Calculated properties

ScAgSeTe in R-3m; HSE; volume 24.8 Å³/atom
cubic CsLiSO$_{4}$ (lithium caesium sulphate) in F-43m, cubic; HSE; lattice constant a 7.810 Å; density 3.290 g/cm³; mean distance to the nearest neighbour 1.790 Å
hexagonal MnGaO$_{3}$ in P6$_{3}$/mmc, hexagonal, on the lattice of NiGaO3; r²SCAN (remark: without LO-TO splitting); highest zone-center phonon frequency 737 cm-1
cubic ceric oxide, -1.5% biaxial strain in the (110) plane; HSE; computed smallest direct gap 3.688 eV; vs experiment: unstrained CeO2 (fluorite, Fm-3m): smallest direct gap 3.37 eV (powder, diffuse reflectance)
tetragonal FePd$_{2}$Cu in P4/mmm, tetragonal; PET-OMat-S (machine-learned potential); lowest optical phonon at the zone centre (negative if imaginary) 102.8 cm⁻¹
cubic ZrPtNi$_{4}$ in F-43m, cubic, at 7.5 GPa; N12; density of states within about 0.2 eV of the Fermi level 0.958 states/eV per atom
tetragonal HfNb$_{2}$Mn$_{3}$ in P4/mmm, tetragonal; GGA-PBEsol; lowest optical phonon at the zone centre (negative if imaginary) 76.05 cm⁻¹
monoclinic ordered Mg$_{0.5}$Zn$_{0.5}$S in Cm, monoclinic; GGA-PBEsol; mean electronic relative permittivity 5.029; long-wavelength refractive index (mean over directions) 2.243
triclinic MgCu$_{2}$SiS$_{2}$TeSe in P1, triclinic; r²SCAN+D3(BJ); computed band gap 1.47 eV
orthorhombic Cu$_{2}$CdGeTe$_{2}$Se$_{2}$ in Fmm2, orthorhombic; SG4; computed band gap 0.00 eV
rhombohedral BaPbS$_{2}$ in R-3m, rhombohedral; r²SCAN; mean electronic relative permittivity 6.648; long-wavelength refractive index (mean over directions) 2.578; birefringence (extraordinary less ordinary index) -0.159
WN in P63mc; HSE; density of states within about 0.4 eV of the Fermi level 0.273 states/eV per atom